formula, symmetry, system, functional, remark, formation energy [eV atom⁻¹], observed
ferroelectric lithium niobate, "R3c, no. 161", -, LDA, doubtful: it includes the strain energy of another functional's geometry, -2.9, "formation enthalpy -1342 kJ/mol, or -2.782 eV/atom (rhombohedral, powder, 298 K, oxide melt solution calorimetry with thermochemical cycle)"
Co2NiAl, I4/mmm, -, PBE, -, -0.2, -
BN, Fmm2, "sheet, 1 layer", revPBE, doubtful: it includes the strain energy of another functional's geometry, -1.2, -
PdNiSi, "P3m1, no. 156", -, LDA, doubtful: it includes the strain energy of another functional's geometry, -0.5, -
CoC2N2S2, "C2/m, no. 12", "isolated sheet, thickness 1 layer", rev-vdW-DF2, -, 0.2, -
Ta3Si2Ge4, "C2, no. 5", -, r²SCAN, doubtful: it includes the strain energy of another functional's geometry, -0.3, -
La6TiVO12, P-62m, -, WC, -, -3.1, -
cubic lanthanum trihydride, -, -, PBEsol, -, -0.6, -
ordered PtSe1.75Te0.25, "Cm, no. 8", "isolated sheet, thickness 1 layer", PBE+D3(BJ), -, -0.3, -
ordered Cd0.5Hg0.5Se0.5Te0.5, "R3m, no. 160", -, rev-vdW-DF2, doubtful: it includes the strain energy of another functional's geometry, -0.2, -
hexagonal sodium bismuthide, "P63/mmc, no. 194", -, SevenNet-l3i5 (machine-learned potential), -, -0.4, "formation enthalpy -45.5 kcal/mol (hexagonal, 298 K)"
zircon-type ScAsO4, I41/amd, -, SevenNet-l3i5 (machine-learned potential), -, -2.2, -